{"formula": "rhombohedral scandium indium selenide Sc3InSe6", "sg": "No. 146", "xc": "DFT (LDA)", "remark": "doubtful: it includes the strain energy of another functional's geometry", "formation energy [eV/atom]": -1.36}
{"formula": "wolframite-type MnMoO4", "sg": "P2/c", "xc": "DFT (LDA)", "largest spin moment on one atom [μB]": 4.279}
{"formula": "cubic Ti-Ta-W-Co compound TiTaWCo", "sg": "No. 216", "xc": "DFT (r2SCAN)", "density of states within about 0.4 eV of the Fermi level [states/eV per atom]": 0.566}
{"formula": "tetragonal ruthenium silicide RuSi2", "sg": "No. 123", "xc": "DFT (PBEsol)", "density of states within about 0.4 eV of the Fermi level [states/eV per atom]": 0.295}
{"formula": "Rb2CuAuC4", "sg": "P4/mmm", "case": "1 + 1 superlattice", "xc": "AM05", "elastic constant C33 [GPa]": 346.7, "elastic constant C44 [GPa]": 1.42, "Poisson's ratio (Hill average)": 0.288}
{"formula": "MgPd3", "sg": "Pmmn", "xc": "DFT (r2SCAN)", "density of states within about 0.4 eV of the Fermi level [states/eV per atom]": 0.742}
{"formula": "monoclinic V-Pd-Ir-Pt compound VPdIr2Pt2", "sg": "No. 8", "case": "superlattice with 2/2 periodicity", "xc": "hybrid DFT (HSE06)", "density of states within about 0.4 eV of the Fermi level [states/eV per atom]": 0.784}
{"formula": "monoclinic Zn-Ga-Mg compound Zn2GaMg", "sg": "No. 12", "xc": "DFT (PBEsol)", "volume [Å³/atom]": 16.4}
{"formula": "rhombohedral BaCa2Zn2CdIn", "sg": "No. 166", "case": "superlattice with 2/2 periodicity", "xc": "DFT (PBEsol)", "volume [Å³/atom]": 28.7}
{"formula": "CaPdAlGe", "sg": "R3m", "xc": "PET-OMat-S (machine-learned potential)", "formation energy [eV/atom]": -0.62}
{"formula": "rhombohedral gold nickel rhodium oxide Au2NiRhO4", "sg": "No. 166", "case": "superlattice with 1/1 periodicity", "xc": "DFT (PBEsol)", "volume [Å³/atom]": 11.8}
{"formula": "orthorhombic PbS2 (lead(IV) sulfide)", "sg": "No. 58", "xc": "DFT (PBEsol)", "onset of strong absorption (10 per μm) [eV]": 1.014, "reflectance at 589 nm [%]": 31.79, "refractive index at 589 nm": 3.393, "extinction coefficient at 589 nm": 0.773, "refractive index at 193 nm": 1.732, "extinction coefficient at 193 nm": 1.684}
{"formula": "trigonal Zr-Sc-Al compound ZrScAl", "sg": "No. 156", "case": "superlattice with 4/4 periodicity", "xc": "DFT (r2SCAN)", "density of states within about 0.4 eV of the Fermi level [states/eV per atom]": 0.968}
{"formula": "tetragonal LiHg2InSe2S2", "sg": "No. 81", "case": "superlattice with 2/2 periodicity", "xc": "rSCAN", "volume [Å³/atom]": 26.0}
{"formula": "tetragonal iridium nickel aluminum carbide Ir2Ni4Al2C", "sg": "No. 123", "xc": "TPSS", "remark": "doubtful: it includes the strain energy of another functional's geometry", "formation energy [eV/atom]": -0.35}
{"formula": "hexagonal cobalt palladium indium antimonide CoPd2InSb", "sg": "No. 187", "xc": "GAM", "remark": "doubtful: it includes the strain energy of another functional's geometry", "formation energy [eV/atom]": -0.18}
{"formula": "cubic potassium niobate", "measured": "KNbO3 (orthorhombic perovskite, Amm2): formation enthalpy -1336 kJ/mol (powder, 298 K, oxide melt solution calorimetry with thermochemical cycle)", "xc": "BEEF-vdW", "remark": "doubtful: it includes the strain energy of another functional's geometry", "formation energy [eV/atom]": -2.56}
{"formula": "cubic Cr-Au compound Cr3Au", "sg": "No. 223", "xc": "OFR2", "density of states within about 0.4 eV of the Fermi level [states/eV per atom]": 1.174}
{"formula": "trigonal TiNbIr2SiGe", "sg": "No. 156", "case": "superlattice with 1/1 periodicity", "xc": "PET-OMat-S (machine-learned potential)", "elastic Debye temperature [K]": 377.3}
{"formula": "CuAu-ordered CuInS2", "sg": "P-4m2", "measured": "CuInS2 (I-42d): bulk modulus 75 GPa", "xc": "PET-MAD-S 1.6 (machine-learned potential)", "bulk modulus [GPa]": 71}
{"formula": "triclinic ordered RbTe0.5Se0.5S2", "sg": "No. 1", "xc": "DFT (r2SCAN)", "formation energy [eV/atom]": -0.62}
{"formula": "trigonal ordered Mo0.5W0.5Al5", "sg": "No. 149", "case": "superlattice with 1/1 periodicity", "xc": "DFT (r2SCAN)", "density of states within about 0.4 eV of the Fermi level [states/eV per atom]": 0.177}
{"formula": "monoclinic La2Se3 (lanthanum(III) selenide)", "sg": "No. 11", "xc": "QSGW", "median energy of the optical transitions [eV]": 5.809}
{"formula": "orthorhombic ordered Pd2AgAl0.5Ga0.5", "sg": "No. 47", "case": "superlattice with 1/1 periodicity", "xc": "SevenNet-l3i5 (machine-learned potential)", "shear modulus (Hill average) [GPa]": 33.51, "Young's modulus (Hill average) [GPa]": 93.20, "Poisson's ratio (Hill average)": 0.391, "longitudinal speed of sound in a polycrystal [km/s]": 4.399, "transverse speed of sound in a polycrystal [km/s]": 1.863, "elastic Debye temperature [K]": 249.5}